DFT results

| Crystal | Symmetry | Case | Functional | Remark | Result | experimental value |
|---|---|---|---|---|---|---|
| Sn₃N₄ (tin nitride) | P31c, trigonal | - | PBEsol | - | calculated E_g 0.31 eV | Sn3N4 (γ, spinel, Fd-3m): band gap 1.55 eV |
| V2O5 | I4/mmm | - | LAK | - | DOS near E_F (about ±0.2 eV) 0.227 states/eV per atom | - |
| AsLi₂NPb | P4/mmm, tetragonal | - | rSCAN | doubtful; without LO-TO splitting | top zone-centre optical mode 533 1/cm | - |
| Eu2STe | P4/mmm | +2% uniaxial strain along [001] | HSE06 | - | largest atomic spin magnetic moment 6.723 Bohr magnetons | - |
| Pb₃ZrTi₂O₉ (lead zirconium titanium oxide) | Pmm2, orthorhombic | -4.5% biaxial strain in the (010) plane, other dimensions held | PBEsol | - | total energy per atom referenced to zero strain 50.60 meV/atom; mean biaxial stress (tension positive) -15.06 GPa | - |
| Al-In compound Al₃In | Pm3̄m, cubic | -0.75% biaxial strain in the (111) plane | PBE | - | volume per atom 19.1 A^3/atom | - |
| MoW₃S₈ (molybdenum tungsten sulfide) | Imm2, orthorhombic | +1.6% biaxial strain in the (001) plane, other dimensions held | GFN1-xTB (tight binding) | - | calculated smallest valence-to-conduction band gap at the same k-point 1.461 eV | Mo0.25W0.75S2 (alloy, P63/mmc): optical gap 1.9 eV (1 layer, reflectance contrast at room temperature) |
| α-OSn | P4/nmm, tetragonal | -3.6% biaxial strain in the (001) plane | PBE+D3(BJ) | doubtful | total energy per atom referenced to zero strain 26.45 meV/atom | - |
| L12 Ni₃Si | - | - | PBEsol | - | volume per atom 10.4 A^3/atom | - |
| Li₂MnFeO₄ (lithium manganese iron oxide) | P2, monoclinic | -1.5% biaxial strain in the (001) plane, other dimensions held | PBE | doubtful | distance from O to its farthest first-shell neighbor 2.208 Å | - |
| AsIPbSr | Pmm2, orthorhombic | at 1.5 GPa | HSE06 | - | calculated E_g 0.65 eV | - |
| S₇SeSn₄ | R3m, rhombohedral | +2% uniaxial strain along [0001] | revTPSS | - | electron band mass 0.44 m₀ | - |
| RbMnCrF₆ (rubidium manganese chromium fluoride) | Imma, orthorhombic | - | PBE+U | - | net magnetic moment μ 0.89 μ_B/atom | - |
| C₃Si₂Ti | I4̄m2, tetragonal | - | PBE | - | volume per atom 11.4 A^3/atom | - |
| TlI-type BrTl | - | - | PET-OMAD-S (machine-learned potential) | - | volume per atom 32.1 A^3/atom | BrTl (Pm-3m): volume 31.52 Å³/atom (diffraction) |
| rhombohedral graphite (C) | R-3m | -2% biaxial strain in the (0001) plane | rev-vdW-DF2 | - | total energy per atom referenced to zero strain 29.76 meV/atom; mean biaxial stress (tension positive) -27.59 GPa | - |
| AlAs₂In₆P₅ | R3m, rhombohedral | -1.5% biaxial strain in the (0001) plane | PBEsol | - | out-of-plane strain normal to (0001) 0.928 % | - |
| Br₃I₃Sn₂ | Pm, monoclinic | - | PBE+D3(BJ) | - | mean distance d_avg of the 8 nearest atoms from the Sn site 3.058 Å | - |
| HfSnO4 | Cmmm | +1% uniaxial strain along [010] | PBE0@PBE | - | calculated E_g 4.89 eV | - |
| Zn₄InScO₇ (zinc indium scandium oxide) | P6₃/mmc, hexagonal | - | CHGNet 0.3.0 (machine-learned potential) | - | volume per atom 12.8 A^3/atom | - |
| calcite (CCaO₃) | - | at 6 GPa | PBEsol | - | relative volume change -6.537 % | - |
| VCo₂Ge (vanadium cobalt germanide) | Fm3̄m, cubic | at 12 GPa | SevenNet-0 (machine-learned potential) | - | volume per atom 11.5 A^3/atom | - |
| GeS | R3m | -4.5% biaxial strain in the (0001) plane | PBEsol | - | frequency of the lowest Γ-point optical mode (negative values denote imaginary frequencies) 154.2 1/cm | - |
| HfPtS4 | P2/m | +3% biaxial strain in the (100) plane | rVV10 | - | total energy per atom referenced to zero strain 15.53 meV/atom; mean biaxial stress (tension positive) 3.949 GPa | - |
| RuNi2Si6 | P-3m1 | - | SevenNet-0 (machine-learned potential) | - | C44 13.29 GPa | - |
| SrMg2 | I4/mmm | - | PBE | - | DOS near E_F (about ±0.4 eV) 0.685 states/eV per atom; energy relative to the P63/mmc phase 85.13 meV/atom | - |
| B2 AlIr | Pm3̄m, cubic | - | PET-OMat-S (machine-learned potential) | - | E_form -0.95 eV atom⁻¹ | formation enthalpy -185 kJ/mol (give or take 0.018, by direct synthesis calorimetry) |
| w-AlN | - | +0.75% biaxial strain in the (0001) plane | PBE | - | frequency of the lowest Γ-point optical mode (negative values denote imaginary frequencies) 239.8 1/cm; mean electronic dielectric constant ε_∞ 4.563 | unstrained AlN (P63mc): electronic permittivity 4.6 |
| Rb₂KVF₆ (rubidium potassium vanadium fluoride) | Fm3̄m, cubic | -2.4% uniaxial strain along [111] | PBEsol | - | net magnetic moment μ 0.20 μ_B/atom | - |
| Pb₂Se₅Te | C2/c, monoclinic | - | PBE | doubtful: the gap is so narrow that the bands may be inverted | directionally averaged hole effective mass (harmonic mean) 0.390 m₀ | - |
| AlB₂N₃ | Cm, monoclinic | - | rev-vdW-DF2 | - | volume per atom 9.0 A^3/atom | - |
| Al₈AsP₇ | Cm, monoclinic | - | PET-OMAD-S (machine-learned potential) | - | volume per atom 21.3 A^3/atom | - |